Computed values

According to PET-OMAD-S (machine-learned potential), Ag4AsI in I4/mmm has a shear modulus (Hill average) of 18.83 GPa, a Young's modulus (Hill average) of 51.29 GPa, an elastic constant C11 of 84.40 GPa, an elastic constant C12 of 40.97 GPa, an elastic constant C13 of 51.75 GPa and an elastic constant C33 of 106.5 GPa.

According to HSE06, a 2D sheet of WSeTe has a theoretical band gap of 1.83 eV.

Experimentally, Mg0.5Zn0.5O (alloy, P63mc) has a band gap of 4.5 eV (film). According to PBEsol, ordered Mg0.5Zn0.5O in Cm (-1% biaxial strain in the (010) plane) has a theoretical smallest direct gap of 1.790 eV.

According to LDA, VNbC in P2/m has a density of states within about 0.2 eV of the Fermi level of 0.414 states/eV per atom.

At the PBE+U level, SrVSi3O9 in P-6c2 shows a largest spin moment on one atom of 1.010 μB.

According to PBE, ordered Sn2Ge0.5Si0.5O4 in P3m1 has a theoretical band gap of 1.36 eV.

At the PBE level, Pt3Cu in Pmmm (-1.2% uniaxial strain along [001]) shows a density of states within about 0.2 eV of the Fermi level of 1.352 states/eV per atom, a mean Fermi velocity of 2.704 10⁵ m/s and an energy relative to the unstrained cell of 1.529 meV/atom.

According to PBE+D3(BJ), ordered Si0.5Ge0.5ZrO4 in Pmm2 (at 0.5 GPa) has a longest distance from Zr to its first shell of neighbours of 2.016 Å and a change in volume of -0.650 %.

At the MACE-MPA-0 (machine-learned potential) level, LiC in Immm (+2% biaxial strain in the (001) plane) shows a lowest optical phonon at the zone centre (negative if imaginary) of 264.2 cm⁻¹.

At the PBE level, Ta2W2C3N in Fmm2 (-4.5% biaxial strain in the (001) plane, other dimensions held) shows a theoretical band gap of 0.00 eV.

Experimentally, AlSb (F-43m) has a hole mass of 0.39 m_e and a melting point of 1333 K (zincblende). According to r2SCAN, AlSb has a hole mass (harmonic mean over directions) of 0.198 m_e and a melting point of 1394 K.

At the HSE03 level, a 2D sheet of SnS shows an ionization potential of 4.67 eV.

In experiments on NbN (P-6m2), the volume is 10.44 Å³/atom (diffraction). According to PET-OMat-S (machine-learned potential), WC-type NbN has a volume of 11.1 Å³/atom.

According to LDA, Ga3AsSb2 in P3m1 has a volume of 26.3 Å³/atom.

At the PBEsol level, Cs2Se3 in Cmc21 shows a lowest optical phonon at the zone centre (negative if imaginary) of 23.93 cm⁻¹.

At the r²SCAN+rVV10 level, Zr2As3PS12 in Pm (remark: doubtful: it includes the strain energy of another functional's geometry) shows a formation energy of -0.67 eV/atom.

At the PET-OMat-S (machine-learned potential) level, Pb3Si3C2 in P3m1 (remark: without LO-TO splitting) shows a highest zone-center phonon of 858 cm-1.

According to optB88-vdW, MgY2O4 in I4/mmm has a theoretical smallest direct gap of 3.179 eV.

At the PBEsol level, TiNbCN in P4/mmm shows a bulk modulus of 308 GPa.

According to LDA, ordered Cd0.5Zn0.5S0.5Se0.5 in Amm2 has a density of states within about 0.2 eV of the Fermi level of 0.234 states/eV per atom and a mean Fermi velocity of 4.587 10⁵ m/s.

According to LDA, C54 TiSi2 in Fddd (+2% biaxial strain in the (001) plane, other dimensions held) has a mean distance to the nearest neighbour of 2.527 Å, a shortest distance from Ti to its first shell of neighbours of 2.534 Å and a longest distance from Ti to its first shell of neighbours of 2.780 Å.

At the GW (G₀W₀@LDA) level, rhombohedral CsGeCl3 in R3m (-0.75% uniaxial strain along [1-100]) shows a theoretical smallest direct gap of 3.673 eV.

According to PBEsol, WVO4 in Cmmm (+1% biaxial strain in the (001) plane) has a theoretical band gap of 0.00 eV.

According to PBE+D3(BJ), litharge (PbO) has an electron effective mass of 0.31 m_e.

At the PBEsol level, YB6 in Pm-3m shows a formation energy of -0.40 eV/atom.

According to PBE, Ge2COS in Cc (+0.75% biaxial strain in the (001) plane) has a longest distance from C to its first shell of neighbours of 1.894 Å and a strain normal to the (001) plane of -0.144 %.

At the PBE+U level, Li4Gd7Zn4Si10 in Cmmm shows a lattice constant a of 6.729 Å, a lattice constant b of 32.40 Å and a lattice constant c of 4.302 Å.

According to LDA, a 2D sheet of WSSe (remark: doubtful) has an ionization potential of 6.03 eV.

In the lab, SnO2 (rutile, P42/mnm) shows a formation enthalpy of -138.8 kcal/mol. At the MACE-MPA-0 (machine-learned potential) level, SnO2 in C2221 shows a formation energy of -1.46 eV/atom.

At the MEAM (force field) level, rock-salt TiC in Fm-3m (at 8 GPa) (remark: without LO-TO splitting) shows a highest zone-center phonon of 688 cm-1.

At the PBEsol level, Bi2VAsO8 in I-4 shows an electron effective mass of 2.25 m_e.

Experiment gives K3Sb (P63/mmc) a band gap of 1.1 eV (α). At the LDA level, hexagonal K3Sb shows a theoretical band gap of 0.43 eV.